Calculated properties

Q: What does r²SCAN+U give for Sr₃Ca₂V₃O₁₃ [P2₁/m, no. 11]?
A: The computed least direct gap is 1.92 eV.

Q: What does HSE06 give for Na₂Ga₂O(BO₃)₂ [P-31c, no. 163]?
A: The computed least direct gap is 5.67 eV.

Q: What does HSE06 give for CaFe2O4-type CaGa₂O₄?
A: The computed least direct gap is 5.18 eV and the computed band gap with spin-orbit coupling is 5.08 eV.

Task: estimate the HSE06 result for anatase-type ZrO2 [I41/amd].
Answer: computed least direct gap 5.78 eV
When ZrO2 (monoclinic, P21/c) is measured, the smallest direct gap is 5.3 eV (electron energy loss spectroscopy).

Task: estimate the r²SCAN+U result for paramelaconite (Cu₄O₃).
Answer: computed least direct gap 1.33 eV
Experiment gives Cu4O3 (paramelaconite, I41/amd) a smallest direct gap of 1.37 eV (film, 300 K, UV-Vis-NIR transmission and reflectance).

Q: What does HSE06 give for SrLa₂O₄ [R-3m, no. 166]?
A: The computed least direct gap is 5.40 eV.

Q: What does HSE06 give for LiAgAu₂Ti₂O₆ [C2/m, no. 12]?
A: The computed least direct gap is 2.10 eV and the computed band gap with spin-orbit coupling is 1.94 eV.

Q: What does HSE06+D3 give for Ba₄Cu₂MgScO₅TeSeF [P4/nmm, no. 129]?
A: The computed least direct gap is 2.31 eV and the density is 6.25 g/cm³.